First-principles data

[MACE-MPA-0 (machine-learned potential)] L12 hafnium trialuminide (Pm-3m): atomic volume = 16.9 Å³/atom
[PET-OMAD-S (machine-learned potential)] AlAs2Ga (R-3m): atomic volume = 18.4 Å³/atom
[DFT-PBEsol] V (Im-3m): atomic volume = 13.0 Å³/atom; vs measured: volume = 13.82 Å³/atom (diffraction)
[DFT-r2SCAN] 3C-SiC (F-43m), -0.8% uniaxial strain along [110]: atomic volume = 10.3 Å³/atom; vs measured: unstrained SiC (F-43m): volume = 10.35 Å³/atom (diffraction)
[PW91] rock-salt ZnS (Fm-3m): atomic volume = 16.8 Å³/atom; vs measured: ZnS (8-layer polytype, P63mc): volume = 19.71 Å³/atom (diffraction)
[DFT-PBEsol] α-germanium monotelluride (R3m), pressure: 3 GPa: atomic volume = 24.7 Å³/atom; vs measured: GeTe (Fm-3m) at ambient pressure: volume = 27.27 Å³/atom (diffraction)
[DFT-PBEsol] C2MoTaW (R3m): atomic volume = 11.8 Å³/atom
[PET-MAD-S 1.6 (machine-learned potential)] yttrium hexaboride (Pm-3m), (001) biaxial strain, ε = +3%: atomic volume = 10.2 Å³/atom
[DFT (LDA)] Al3As2Sb (I-4m2): atomic volume = 24.3 Å³/atom
[CHGNet 0.3.0 (machine-learned potential)] tetragonal cesium superoxide, (110) biaxial strain, ε = +2%: atomic volume = 26.2 Å³/atom; vs measured: unstrained CsO2 (I4/mmm): volume = 24.55 Å³/atom (diffraction)
[DFT (LDA)] BrKO3 (R3m), pressure: 1.5 GPa: atomic volume = 14.5 Å³/atom; vs measured: BrKO3 (R3m) at ambient pressure: volume = 16.95 Å³/atom (diffraction)
[PET-OMAD-S (machine-learned potential)] L12 Ga3Sc (Pm-3m): atomic volume = 16.5 Å³/atom; vs measured: volume = 17.17 Å³/atom (diffraction)
[rev-vdW-DF2] PdSiZr (F-43m): atomic volume = 18.9 Å³/atom
[DFT-PBEsol] hexagonal close-packed zinc: atomic volume = 14.4 Å³/atom; vs measured: volume = 15.21 Å³/atom (diffraction)
[PET-OMat-S (machine-learned potential)] SbGa3P4 (I-42m): atomic volume = 23.4 Å³/atom
[PET-OMAD-S (machine-learned potential)] sulvanite-type copper vanadium selenide: atomic volume = 20.9 Å³/atom
[r²SCAN+rVV10] Ir2ZnZr (Fm-3m): atomic volume = 15.6 Å³/atom
[DFT-PBE] L11 CuPt (R-3m): atomic volume = 14.0 Å³/atom
[PET-MAD-S 1.6 (machine-learned potential)] AgTiS2 (P-3m1): atomic volume = 17.5 Å³/atom
[PET-MAD-S 1.6 (machine-learned potential)] STeZn2 (P-4m2): atomic volume = 23.8 Å³/atom
[DFT (LDA)] WRuSi (F-43m): atomic volume = 15.7 Å³/atom
[DFT-PBEsol] B2 MgLa (Pm-3m): atomic volume = 29.8 Å³/atom; vs measured: volume = 31.17 Å³/atom (diffraction)
[DFT-PBEsol] LiZnP (F-43m), -1% uniaxial strain along [001]: atomic volume = 15.2 Å³/atom; vs measured: unstrained LiZnP (F-43m): volume = 16.08 Å³/atom (diffraction)
[DFT-PBEsol] wurtzite boron nitride, pressure: 4 GPa: atomic volume = 5.8 Å³/atom; vs measured: BN (F-43m) at ambient pressure: volume = 5.91 Å³/atom (diffraction)